Simulation summary

When Co2PtNiAs2 (P-62m) is calculated with DFT-PBE, the E_form is -0.06 eV atom⁻¹. When ordered Hf0.5Ti0.5N (P-3m1, trigonal) is calculated with LAK (remark: doubtful: it includes the strain energy of another functional's geometry), the E_form is -1.71 eV atom⁻¹. When TaNb2WO8 (Cmm2, orthorhombic) is calculated with DFT-PBEsol, the E_form is -2.45 eV atom⁻¹. When Cd6HgTe7 (R3m, rhombohedral) is calculated with DFT-PBE, the E_form is -0.41 eV atom⁻¹. We ran PET-MAD-S 1.6 (machine-learned potential) on Mo6AlSi (Pm-3, cubic) and found that its E_form is -0.29 eV atom⁻¹. We ran DFT-r2SCAN on TiVO4 (I-4m2, tetragonal) (started as Pmn21) (remark: doubtful: it includes the strain energy of another functional's geometry) and found that its E_form is -2.96 eV atom⁻¹. We ran DFT-r2SCAN on Cu2VN2Br (P-6m2) (remark: doubtful: it includes the strain energy of another functional's geometry) and found that its E_form is -0.08 eV atom⁻¹. We ran DFT-r2SCAN on AlScO3 (C2/m, monoclinic) (remark: doubtful: it includes the strain energy of another functional's geometry) and found that its E_form is -3.60 eV atom⁻¹. When HfSn3O8 (Pmmm) is calculated with LAK (remark: doubtful: it includes the strain energy of another functional's geometry), the E_form is -2.52 eV atom⁻¹. We ran DFT-PBEsol on CaZn2AsBi (P3m1, trigonal) and found that its E_form is -0.42 eV atom⁻¹. We ran DFT (LDA) on PbSn4 (I-4m2, tetragonal) (remark: doubtful: it includes the strain energy of another functional's geometry) and found that its E_form is 0.08 eV atom⁻¹. Experimentally, CdAl2O4 (Fd-3m) has a formation enthalpy of -1917 kJ/mol (298 K, Kubaschewski's thermochemical tables). We ran MACE-MPA-0 (machine-learned potential) on spinel cadmium aluminum oxide and found that its E_form is -2.58 eV atom⁻¹. We ran DFT (LDA) on InGaN2 (R3m) and found that its E_form is -0.42 eV atom⁻¹. We ran PET-OMat-S (machine-learned potential) on Hf2ZrCr2N5 (I4/mmm, tetragonal) and found that its E_form is -1.24 eV atom⁻¹. We ran revPBE on Lu2Ru3Si5 (Ibam, orthorhombic) and found that its E_form is -0.78 eV atom⁻¹. When ordered Na3Ta0.5Nb0.5O8 (C2, monoclinic) is calculated with DFT (LDA) (remark: doubtful: it includes the strain energy of another functional's geometry), the E_form is -1.71 eV atom⁻¹.